crystal & space group & case & theory & remark & result & observed \\
\hline
hexagonal ordered Si$_{0.5}$Ge$_{0.5}$ & P$\bar{6}$m2 & +1.6% uniaxial strain along [11-20] & DFT-PBE & - & lowest optical phonon at the zone centre (negative if imaginary) 51.96 cm⁻¹ & - \\
monoclinic InVAs$_2$I$_2$ & Cm & - & PBE+D3(BJ) & - & formation energy -0.2 eV/atom & - \\
Ti2TaNbO8 & Pm & - & DFT-PBEsol & doubtful & density of states within about 0.4 eV of the Fermi level 0.457 states/eV per atom & - \\
rhombohedral magnesium zinc hafnium oxide (MgZn$_3$HfO$_6$) & R3m & - & RPBE & - & volume 13 Å³/atom & - \\
rhombohedral Cs$_6$OCl$_4$ & R$\bar{3}$c & +1% biaxial strain in the (0001) plane & DFT-PBE & - & strain normal to the (0001) plane -0.539 % & - \\
tetragonal NbBi intermetallic & I4$_1$md & +1.6% biaxial strain in the (001) plane, other dimensions held & DFT-PBE & - & mean distance to the nearest neighbour 2.918 Å; shortest distance from Nb to its first shell of neighbours 2.918 Å; longest distance from Nb to its first shell of neighbours 2.934 Å & - \\
Ba2S3 & I41md & +3% uniaxial strain along [001] & HSE06@PBE & - & theoretical band gap 2.6 eV & - \\
hexagonal titanium germanide (Ti$_5$Ge$_3$) & P6$_3$/mcm & -2% uniaxial strain along [1-100] & DFT-PBEsol & - & density of states within about 0.4 eV of the Fermi level 0.734 states/eV per atom; energy relative to the unstrained cell 4.372 meV/atom; uniaxial stress, positive in tension -4.501 GPa & - \\
cubic titanium(IV) oxide & Fd$\bar{3}$m & -1.5% biaxial strain in the (001) plane & DFT-PBE & - & volume 25 Å³/atom & unstrained TiO2 (P42/mnm): volume = 10.41 Å³/atom (diffraction) \\
ZrPtS$_2$Se$_2$ & - & 2D form, +0.75% biaxial strain in its plane & GFN1-xTB (tight binding) & doubtful: this method may have relaxed the cell to another structure than the given one & electron effective mass 0.69 m_e & - \\
monoclinic ordered Mg$_{0.375}$Cd$_{0.125}$Zn$_{0.5}$O & Pm & -1.2% biaxial strain in the (001) plane & DFT-PBE & - & volume 13 Å³/atom & - \\
orthorhombic ordered VW$_{0.5}$Mo$_{0.5}$S$_4$ & Pmm2 & - & PBE+D3(BJ) & - & longest distance from Mo to its first shell of neighbours 2.390 Å & - \\
monoclinic titanium molybdenum sulfide (TiMoS$_4$) & P2/m & on the lattice of WMoS4 & PBE+D3(BJ) & - & density of states within about 0.2 eV of the Fermi level 0.502 states/eV per atom & - \\
monoclinic barium lanthanum niobium oxide (Ba$_2$LaNbO$_6$) & C2/m & -2% biaxial strain in the (100) plane & DFT-PBEsol & - & lattice constant a 10.46 Å; lattice constant b 5.933 Å; lattice constant c 6.022 Å; density 6.438 g/cm³; mean distance to the nearest neighbour 2.154 Å; shortest distance from La to its first shell of neighbours 2.316 Å & - \\
face-centered cubic copper & - & - & DFT (LDA) & - & density of states within about 0.2 eV of the Fermi level 0.287 states/eV per atom; mean Fermi velocity 11.18 10⁵ m/s; shear modulus (Hill average) 63.82 GPa; Young's modulus (Hill average) 172.1 GPa; elastic constant C11 232.9 GPa; elastic constant C12 167.7 GPa & shear modulus = 46 GPa (298 K, annealed), Young's modulus = 129.8 GPa (fcc), C11 = 168.4 GPa (single crystal, 300 K), C12 = 120.9 GPa (fcc, 300 K, electromagnetic acoustic resonance) \\
fluorite-type cobalt disilicide & - & +1% biaxial strain in the (001) plane, other dimensions held & DFT (LDA) & - & density of states within about 0.2 eV of the Fermi level 0.340 states/eV per atom; mean Fermi velocity 7.522 10⁵ m/s; energy relative to the unstrained cell 3.343 meV/atom; mean in-plane stress, positive in tension 4.125 GPa & - \\